Calculated properties

When orthorhombic WP2 is calculated with LDA, the volume is 14.4 Å³/atom. When WP2 (Cmc21) is measured, the volume is 14.64 Å³/atom (diffraction).

When Mg2PbP2 in P-4m2, tetragonal is calculated with MACE-MPA-0 (machine-learned potential), the volume is 22.1 Å³/atom.

When BaThTe4 in C2/m, monoclinic is calculated with r²SCAN, the volume is 36.2 Å³/atom.

When BaSr2Nb3O9 in P-3m1, trigonal is calculated with PBEsol, the volume is 13.2 Å³/atom.

When FeCoPtNi9 in P3m1, trigonal is calculated with PET-OMat-S (machine-learned potential), the volume is 11.3 Å³/atom.

When AgCuAl2 in Cm, monoclinic is calculated with PBE, the volume is 15.4 Å³/atom.

When PtAuSn8 in C222 is calculated with PBEsol, the volume is 24.2 Å³/atom.

We ran PBE on ordered Cd0.5Zn0.5O in Pm, monoclinic and found that its volume is 12.0 Å³/atom.

We ran PBEsol on In2S3 in Cm, monoclinic and found that its volume is 25.7 Å³/atom. When In2S3 (R-3c) is measured, the volume is 21.83 Å³/atom (diffraction).

When ordered PbS0.2Se0.4Te0.4 in R3m, rhombohedral is calculated with MACE-MPA-0 (machine-learned potential), the volume is 31.6 Å³/atom.

When ilmenite LiNbO3 is calculated with MACE-MPA-0 (machine-learned potential), the volume is 11.7 Å³/atom. In the lab, LiNbO3 (R-3) shows a volume of 11.26 Å³/atom (diffraction).

We ran PBEsol on KAgSiO3 in C2/c and found that its volume is 14.1 Å³/atom.

We ran PET-MAD-S 1.6 (machine-learned potential) on ordered TiTa0.5Nb0.5Si4 in Pm, monoclinic and found that its volume is 14.4 Å³/atom.

When TaSbNbAsO10 in Amm2, orthorhombic is calculated with LDA, the volume is 15.3 Å³/atom.

When YSc2Al2GaN6 in C2, monoclinic is calculated with MACE-MPA-0 (machine-learned potential), the volume is 10.9 Å³/atom.

When Sr3Ca3Hg4 in Amm2 is calculated with PBEsol, the volume is 32.3 Å³/atom.